Simulation summary

With HSEsol, we obtain for Zn$_{4}$SnSiO$_{8}$ [No. 216] a calculated band gap E$_{g}$ of 3.15 eV. With DFT (PBEsol), we obtain for In2AlGaS6 [R3] a formation energy from the elements of -0.68 eV atom⁻¹. Calculations on IrNiCu$_{2}$ [No. 99] with DFT (PBE) yield a cell volume per atom of 12.4 Å³/atom. With DFT-LDA, we obtain for Zn$_{5}$SSe$_{3}$Te [No. 44] (under biaxial strain of +3% in the (001) plane, other dimensions fixed) (remark: doubtful) a m$_{h}$* (harmonic average over directions) of 0.232 mₑ. Calculations on In$_{2}$GaAlSb$_{4}$ [No. 160] (under uniaxial strain of -0.5% in the [11$\bar{2}$0] direction) with PET-MAD-S 1.6 (machine-learned potential) yield a cell volume per atom of 32.0 Å³/atom. Calculations on tetragonal Ruddlesden-Popper Sr$_{3}$Hf$_{2}$O$_{7}$ (under uniaxial strain of -1.2% in the [110] direction) with DFT (PBE) yield a unit-cell parameter a of 4.115 angstrom, a c-axis lattice parameter of 21.08 angstrom, a density of 6.811 g/cm3, a mean distance to the closest neighbouring atom of 2.195 angstrom, a shortest Hf–X distance (X in the first shell) of 2.058 angstrom and a maximum first-shell Hf–neighbour separation r$_{max}$ of 2.096 angstrom. With PBEsol+D3(BJ), we obtain for CdCl2 [R-3m] a calculated smallest direct gap of 3.484 eV. Experimentally, it has a band gap of 6.4 eV (single crystal, near-normal-incidence reflectance). Calculations on Zr$_{2}$Nb$_{4}$C$_{3}$N$_{3}$ [No. 156] (in the unit cell of Ta$_{2}$Nb$_{4}$C$_{3}$N$_{3}$) with DFT-LDA yield a calculated band gap E$_{g}$ of 0.00 eV. With DFT (PBE), we obtain for SiGe$_{2}$N$_{4}$ [No. 11] (+1.5% shear, axes [001] and [010]) an electron band mass of 0.33 mₑ. With DFT (PBEsol), we obtain for LiSr$_{2}$Ge$_{3}$ [No. 58] (under uniaxial strain of -3% in the [010] direction) a unit-cell parameter a of 11.09 angstrom, a b of 11.38 angstrom, a c-axis lattice parameter of 4.583 angstrom, a density of 4.596 g/cm3, a mean distance to the closest neighbouring atom of 2.752 angstrom and a shortest Li–X distance (X in the first shell) of 2.733 angstrom. Calculations on InGaAlN3 [Cmc21] with DFT (PBEsol) (remark: doubtful) yield a m$_{h}$* (harmonic average over directions) of 0.508 mₑ. Calculations on WVC$_{2}$ [No. 25] with optB86b-vdW yield a calculated band gap E$_{g}$ of 0.00 eV. Calculations on cubic SrSnO$_{3}$ [No. 221] with RPBE yield a calculated band gap E$_{g}$ of 1.05 eV. As measured, SrSnO3 (Pnma) has a band gap of 3.93 eV. With HSE03, we obtain for Pb$_{2}$HfTiO$_{6}$ [No. 99] a calculated band gap E$_{g}$ of 3.33 eV. With DFT (PBE), we obtain for CsYOS [No. 25] an electron band mass of 0.45 mₑ. With PET-OMat-S (machine-learned potential), we obtain for NbWCo$_{6}$ [No. 187] a formation energy from the elements of -0.14 eV atom⁻¹. With PBE+D3(BJ), we obtain for Ga$_{2}$TeSe [No. 160] a bulk elastic modulus of 29 GPa. With r2SCAN meta-GGA, we obtain for RbMn$_{3}$F$_{12}$ [No. 87] a largest on-site spin moment of 4.540 Bohr magnetons. With r2SCAN meta-GGA, we obtain for Sr$_{2}$HfSnO$_{6}$ [No. 225] a cell volume per atom of 13.6 Å³/atom. Calculations on Bi2Se [P-3m1] (+0.5% biaxial strain in the (0001) plane) with r2SCAN+D3(BJ) yield a near-Fermi-level density of states (DOS, window half-width ≈ 0.4 eV) of 0.489 states/eV per atom, a strain energy of 0.459 meV/atom and a direction-averaged in-plane stress σ$_{ip}$ (positive for tension) of 0.324 GPa. Calculations on Pb3SSeTe [Imm2] with revPBE yield a cell volume per atom of 31.9 Å³/atom. Calculations on In$_{2}$AlPAs$_{2}$ [No. 44] (+4.5% shear, axes [010] and [001]) with DFT (PBEsol) yield a m$_{h}$* (harmonic average over directions) of 0.114 mₑ, a strain energy of 6.835 meV/atom and a shear stress σ$_{s}$ of 1.928 GPa. With r2SCAN meta-GGA, we obtain for BaCdMgTeO$_{6}$ [No. 216] a cell volume per atom of 12.6 Å³/atom. Calculations on LaCuSTe [P21/c] (-1.5% biaxial strain in the (010) plane) with r2SCAN meta-GGA yield a m$_{h}$* (harmonic average over directions) of 0.345 mₑ, a strain energy of 4.152 meV/atom and a direction-averaged in-plane stress σ$_{ip}$ (positive for tension) of -1.791 GPa.